{"formula": "tetragonal Li2Th3As2O4", "sg": "I4/mmm", "case": "temperature: 300", "xc": "r2SCAN meta-GGA", "highest principal lattice thermal conductivity (LTC) at 300 K from an r2SCAN phonon BTE calculation [W/(m·K)]": 10.46, "Tr(κL)/3 of the isotopically pure material at 300 K (BTE, r2SCAN functional) [W/(m·K)]": 8.39, "4-phonon to total scattering rate ratio for heat-carrying modes (phonon BTE, r2SCAN, 300 K) [%]": 6, "phonon mean free path at 50% cumulative lattice thermal conductivity at 300 K (BTE, r2SCAN) [nm]": 23.3}
{"formula": "trigonal ZrSnSe2S2", "sg": "P-3m1", "case": "temperature: 300, mass of: Zr, mass: 118.7", "xc": "Boltzmann equation in r²SCAN+rVV10, with Zr's mass set to 118.7", "off-diagonal share of the phonon thermal conductivity at 300 K from r2SCAN Boltzmann transport with one atomic species assigned a different mass [%]": 1, "four-phonon scattering fraction for heat-carrying modes at 300 K from the Boltzmann transport equation with r2SCAN and an altered atomic mass for one element [%]": 5, "Λ50 at 300 K (phonon BTE, r2SCAN, mass of one element changed) [nm]": 57.9}
{"formula": "trigonal NaZr2CO2", "sg": "P-3m1", "case": "wavelength: 633, thickness: 10", "xc": "r²SCAN, for the best-conducting or the mean polarisation", "lowest plasmon excitation energy (polarization-averaged or polarized along the best-conducting direction) [eV]": 1.90, "photon energy for an interband contribution of 1 to the imaginary permittivity (light polarized along the best-conducting direction or polarization-averaged) [eV]": 2.34}
{"formula": "SrLuScO4", "sg": "Cmc21", "xc": "r2SCAN meta-GGA", "high-frequency dielectric constant ε∞ (r2SCAN)": 4.08}
{"formula": "tetragonal Li2LaAsI2", "sg": "I4/mmm", "xc": "r²SCAN+rVV10", "average volume per atom [Å^3/atom]": 28.8}
{"formula": "tetragonal Ca2ZnN2", "sg": "I4/mmm", "xc": "r2SCAN meta-GGA", "clamped-ion dielectric permittivity ε(∞)": 5.73, "lowest Γ-point optical vibrational wavenumber [cm^-1]": 163, "highest zone-centre vibrational frequency including the LO shift [cm^-1]": 794, "mean polar phonon frequency [cm^-1]": 255}
{"formula": "tetragonal Rb4WRe2O12", "sg": "I-42d", "xc": "r2SCAN meta-GGA", "total magnetic moment per atom [μB per atom]": 0.00}
{"formula": "AlB2-type scandium diboride", "observed": "density = 3.67 g/cm³ (hexagonal, theoretical density)", "xc": "r2SCAN meta-GGA", "ρ_calc [g cm⁻³]": 3.67, "formation energy ΔEcp relative to the most competing phases [meV/atom]": -465, "total density of states (TDOS) at EF [per eV per atom]": 0.28}
{"formula": "orthorhombic germanium selenide", "observed": "volume = 22.91 Å³/atom (diffraction)", "xc": "rev-vdW-DF2", "average volume per atom [Å^3/atom]": 23.4}
{"formula": "RbTi2F9", "sg": "C2/c", "xc": "r2SCAN meta-GGA", "average volume per atom [Å^3/atom]": 16.0}
{"formula": "SrAlSiH", "sg": "P3m1", "xc": "AMSET (r²SCAN's bands fitted to HSE06's, with spin-orbit coupling)", "S (AMSET, ne = 10¹⁹ cm⁻³, T = 300 K) [uV/K]": -333, "AMSET n-type conductivity at 300 K for n = 10¹⁹ cm⁻³ [S/cm]": 307, "electron drift mobility along the second-best axis at T = 300 K from AMSET [cm2/V·s]": 293, "intrinsic electron–polar-phonon scattering rate at 300 K [per ps]": 21.8, "fraction of electron scattering due to polar phonons in the pure crystal at 300 K [%]": 84}
{"formula": "orthorhombic LiSrBr3", "sg": "Cmcm", "case": "element: Li", "xc": "r²SCAN+rVV10, harmonic", "lowest Γ-point optical phonon frequency (r2SCAN, negative if imaginary) [cm^-1]": 62, "highest q = 0 phonon frequency from the analytic part of the r2SCAN dynamical matrix [cm^-1]": 334, "minimum r2SCAN phonon frequency at cell-doubling zone-boundary points (negative if imaginary) [cm^-1]": 34, "r²SCAN minimum phonon frequency (negative if imaginary, otherwise set to 0) [cm^-1]": 0, "r²SCAN maximum phonon frequency ω_max [cm^-1]": 345, "centre of gravity of the r²SCAN vibrational density of states [cm^-1]": 121}
{"formula": "MgZrO3", "sg": "R3c", "xc": "r2SCAN meta-GGA", "E_form [eV/atom]": -3.39}
{"formula": "orthorhombic LuCuS2", "sg": "Pnma", "observed": "volume = 20.06 Å³/atom (diffraction)", "xc": "r²SCAN+D4", "average volume per atom [Å^3/atom]": 19.5}
{"formula": "cubic barium stannate", "sg": "Pm-3m", "observed": "electronic permittivity = 4.3 (cubic perovskite, single crystal, 300 K, spectroscopic ellipsometry)", "xc": "r²SCAN with independent particles and G0W0's gap", "ε∞ (IPA)": 3.87, "Abbe's number": 29.7, "polarization anisotropy of the absorption onset [eV]": 0.00, "theoretical maximum solar cell efficiency for a film 500 nm thick [%]": 1.3, "linear absorption coefficient at a wavelength of 285 nm [per μm]": 7.57}
{"formula": "NiAs-type beryllium telluride", "sg": "P63/mmc", "observed": "BeTe (F-43m): cohesive energy = 3.43 eV per atom (heats of formation); BeTe (zincblende, F-43m): density = 5.09 g/cm³ (calculated (X-ray) density)", "xc": "r2SCAN meta-GGA", "ρ_calc [g cm⁻³]": 5.84, "formation energy ΔEcp relative to the most competing phases [meV/atom]": 568, "atomisation energy per atom [eV/atom]": 2.93, "total density of states (TDOS) at EF [per eV per atom]": 0.11}
{"formula": "tetragonal K3Si3B2O10Cl", "sg": "I-4", "xc": "r2SCAN meta-GGA", "ρ_calc [g cm⁻³]": 2.68, "formation energy ΔEcp relative to the most competing phases [meV/atom]": 25, "atomisation energy per atom [eV/atom]": 5.81}
{"formula": "tetragonal lithium tetrachlorogallate (LiGaCl4)", "sg": "I-4", "xc": "r²SCAN, for one domain at 0 K", "magnitude of d33 along [001] [pC/N]": 0.0}
{"formula": "Na4CdO3", "sg": "Imm2", "xc": "r2SCAN meta-GGA", "calculated VBM–CBM gap [eV]": 1.67}
{"formula": "trigonal Pt2GaAl2", "sg": "P-3m1", "xc": "r2SCAN meta-GGA", "total magnetic moment per atom [μB per atom]": 0.00}
{"formula": "tetragonal TlAgI2", "sg": "I4/mcm", "xc": "a fit to the RPA's screening (on r²SCAN's bands)", "inverse range of the dielectric screening [Å⁻¹]": 1.20}
{"formula": "tetragonal Sc2Os", "sg": "I4/mmm", "xc": "r2SCAN meta-GGA", "phonon-limited resistivity at 300 K along the most conductive direction (r2SCAN) [μΩ·cm]": 9.41, "resistivity ratio of the least conductive to the most conductive direction at the r2SCAN level": 4.42, "phonon contribution to the resistivity at 77 K (Ziman formula, r2SCAN meta-GGA) [μΩ·cm]": 3.22, "phonon-limited (1/ρ)(dρ/dT) at T = 300 K from r2SCAN [% per K]": 0.366, "Drude relaxation time at 300 K (r2SCAN) [fs]": 32.1, "intraband plasma energy at the r2SCAN level [eV]": 2.80}
{"formula": "RbLiCl2", "sg": "I-42d", "xc": "r²SCAN+rVV10", "ρ_calc [g cm⁻³]": 2.61, "formation energy ΔEcp relative to the most competing phases [meV/atom]": 39, "atomisation energy per atom [eV/atom]": 3.44}
{"formula": "orthorhombic KAuTe", "sg": "Pmma", "case": "gap: HSE06, wavelength: 589, thickness: 500", "xc": "r²SCAN+rVV10", "calculated EP at the smallest direct gap [eV]": 0.00}
{"formula": "KCu4Se3", "sg": "P4/mmm", "xc": "anisotropic Eliashberg theory in r²SCAN", "Tc within anisotropic Migdal-Eliashberg theory at the r2SCAN level [K]": 0.0}
{"formula": "tetragonal Ba5Mg30P7", "sg": "P4/mmm", "xc": "r²SCAN, from the optical spectrum", "Drude plasma frequency [eV]": 3.84}
{"formula": "BaTaO2N", "sg": "Pmc21", "xc": "DFT (PBEsol)", "E_form [eV/atom]": -2.48}
{"formula": "orthorhombic Ag2BeCl6", "sg": "C222", "xc": "r²SCAN+rVV10", "E_form [eV/atom]": -0.91}
{"formula": "orthorhombic La2Ir2GeAs", "sg": "Imm2", "xc": "r2SCAN meta-GGA", "E_form [eV/atom]": -1.05}
{"formula": "tetragonal ThOsBN", "sg": "P4/nmm", "xc": "r²SCAN, quasi-harmonic to first order", "r²SCAN orientation-averaged coefficient of linear thermal expansion at 300 K [ppm/K]": 6.2, "r²SCAN mean coefficient of linear thermal expansion (CLTE) between 300 and 1000 K [ppm/K]": 7.0, "r2SCAN Grüneisen parameter γ at 300 K": 1.78, "r2SCAN thermal pressure coefficient at 300 K [MPa/K]": 4.33, "coefficient of thermal expansion αa in the a direction at 300 K calculated with r2SCAN [ppm/K]": 6.4, "r2SCAN lattice thermal expansion coefficient (1/b)(db/dT) at 300 K [ppm/K]": 6.4}
{"formula": "α-germanium telluride", "xc": "HSE06 hybrid DFT", "calculated direct band gap [eV]": 1.09}
{"formula": "trigonal Sr2H3Br", "sg": "P-3m1", "xc": "evGW0", "calculated VBM–CBM gap [eV]": 4.32}